| Formula | Symmetry | System | Theory | Remark | Calculated min. direct gap [eV] | observed |
|---|---|---|---|---|---|---|
| alpha-lithium nitride | - | (0001) plane strained biaxially by +1% | GW (G₀W₀@PBE) | - | 1.944 | - |
| monoclinic Mg<sub>2</sub>SnGeN<sub>4</sub> | Pc | (001) plane strained biaxially by +1% | HSE06@PBE | - | 2.949 | - |
| monoclinic TiPtS<sub>4</sub> | P2/m | - | RPBE | - | 0.548 | - |
| 2H-germanium carbide | - | initial structure: wurtzite | PBEsol | - | 2.887 | - |
| trigonal YScO<sub>3</sub> (yttrium scandate) | P3m1 | - | GW (G₀W₀@PBE) | - | 6.023 | - |
| tetragonal Li<sub>2</sub>PbWO<sub>6</sub> | P4/m | - | HSE06 | - | 1.528 | - |
| trigonal YScGaN<sub>3</sub> | P3m1 | [11-20] axis strained uniaxially by -1% | PBEsol | - | 1.661 | - |
| c-hafnium oxide | - | - | r2SCAN | - | 4.255 | HfO2 (monoclinic, P21/c): smallest direct gap = 5.61 eV (powder, 300 K, diffuse reflectance) |
| zinc blende ZnS | - | - | PBE0@PBE | - | 4.286 | band gap = 3.6 eV (sphalerite, at Γ) |
| 1T-tin diselenide | - | [1-100] axis strained uniaxially by +1.5% | B3PW91 | - | 1.679 | unstrained SnSe2 (CdI2 type, P-3m1): smallest direct gap = 1.62 eV (single crystal, 300 K, forbidden direct transitions, optical absorption edge) |
| epsilon-FeSi | P213 | at 12 GPa | PBEsol | doubtful: the gap is so narrow that the bands may be crossed or inverted | 0.148 | FeSi (cubic FeSi (B20), P213) at ambient pressure: smallest direct gap = 0.07 eV (single crystal, 7 K, spectroscopic ellipsometry) |
| hexagonal WMoS<sub>4</sub> | P-6m2 | - | SCAN | - | 1.565 | WMoS4 (alloy, P63/mmc): smallest direct gap = 1.92 eV (80 K, reflectance) |
| trigonal AlLuO<sub>3</sub> | P3m1 | - | PBE0@PBE | - | 5.810 | - |
| trigonal SnSSe | P3m1 | (0001) plane strained biaxially by +0.8% | revPBE+D3(BJ) | - | 0.803 | - |
| orthorhombic RbKAl<sub>2</sub>F<sub>8</sub> | Cmmm | - | HSE06@PBE | - | 9.523 | - |
| MoSeTe | P-3m1 | - | HSE06@PBE | - | 1.721 | - |
| trigonal HfSSe | P3m1 | - | GW (G₀W₀@LDA) | - | 2.258 | - |
| trigonal MgCd<sub>3</sub>O<sub>4</sub> | P3m1 | - | PBEsol | doubtful: the gap is so narrow that the bands may be crossed or inverted | 0.108 | - |
| AlGa3P4 | Cm | - | LDA | - | 1.393 | - |
| orthorhombic BN (boron nitride) | Fmm2 | (010) plane strained biaxially by +1.5% | HSE06@PBE | - | 5.829 | BN (hexagonal (h-BN), P63/mmc): smallest direct gap = 6.4 eV (film, 300 K, photocurrent spectroscopy) |
| trigonal AlBN<sub>2</sub> | P3m1 | (0001) plane strained biaxially by -1% | HSE06@PBE | - | 6.263 | - |
| rhombohedral Sn<sub>2</sub>Ge<sub>3</sub>Se<sub>3</sub>Te<sub>2</sub> | R3m | - | HSE06 | doubtful: the step to a band edge, which was taken from another method's bands, may not hold here | 0.310 | - |
| rhombohedral Na<sub>2</sub>TaNbO<sub>6</sub> | R3 | - | HSE06@PBE | - | 4.559 | - |
| rhombohedral Ag<sub>2</sub>Ge<sub>2</sub>O<sub>3</sub> | R-3m | at p = 1.5 GPa | PBEsol | - | 0.626 | - |
| MgZnAl4O8 | F-43m | +3.6% biaxial strain in the (001) plane | HSE06@PBE | - | 5.816 | - |
| CuScCl4 | Cmmm | at 6 GPa | PBEsol | - | 0.733 | - |
| cubic cadmium fluoride | - | same cell size and shape as CaF<sub>2</sub> | HSE06 | - | 5.714 | unstrained CdF2 (Fm-3m): smallest direct gap = 8.7 eV |
| ZnTe | F-43m | - | PBEsol0 | - | 2.654 | band gap = 2.25 eV (zinc blende) |
| cubic SnS<sub>2</sub> (tin disulfide) | Fd-3m | [111] axis strained uniaxially by -1.6% | PBE | - | 1.170 | unstrained SnS2 (CdI2 type (C6), P-3m1): smallest direct gap = 2.88 eV (direct transition, optical absorption) |
| trigonal YLuO<sub>3</sub> | P3m1 | [0001] axis strained uniaxially by +2.4% | HSE06@PBE | - | 6.151 | - |
| CaFCl | F-43m | - | HSE06@PBE | - | 8.447 | - |
| willemite-II silicon nitride | I-43d | [001] axis strained uniaxially by +2% | r2SCAN | - | 4.779 | unstrained Si3N4 (cubic spinel, Fd-3m): band gap = 4.8 eV (powder, soft X-ray absorption and emission spectroscopy) |